Sn$_{5}$Si [P$\bar{6}$2m] by PET-MAD-S 1.6 (machine-learned potential) => formation energy 0.44 eV/atom
CuC4N2H4Cl2 [C2/m], at 3 GPa by r²SCAN+D3(BJ) => mean atomic volume 10.3 A^3/atom; vs lab value: CuC4N2H4Cl2 (C2/m) at ambient pressure: volume = 11.66 Å³/atom (293 K, diffraction)
Ti$_{2}$Ge$_{5}$C$_{7}$ [R3m], under biaxial strain of +2.4% in the (0001) plane, other dimensions fixed by r²SCAN0 => computed E$_{gap}$ 2.35 eV
Nb$_{4}$CSb$_{2}$P [P$\bar{3}$m1], using the Zr$_{4}$CSb$_{2}$P cell parameters by DFT-r2SCAN => density of states within about 0.2 eV of the Fermi energy 0.498 states/eV per atom
Au$_{2}$BaSiSe$_{4}$ [I222] by PET-OMat-S (machine-learned potential) => G$_{VRH}$ 8.49 GPa, VRH-averaged elastic modulus E 22.96 GPa, VRH Poisson's ratio 0.352, longitudinal sound velocity v$_{l}$ (polycrystalline) 2.419 km s⁻¹, polycrystalline transverse sound velocity 1.156 km s⁻¹, Debye temperature from elastic wave velocities 126.6 K
WMo$_{2}$H$_{3}$ [Cmcm] by DFT-PBEsol => compression modulus 291 GPa
TaNaCs$_{2}$Se$_{4}$ [I$\bar{4}$2m] by MACE-MPA-0+D3(BJ) (machine-learned potential) (remark: without LO-TO splitting) => ω$_{max}$(Γ) 267 cm^-1
IrNaRb$_{2}$F$_{6}$ [Fm$\bar{3}$m] by PET-OMAD-S (machine-learned potential) => mean atomic volume 15.5 A^3/atom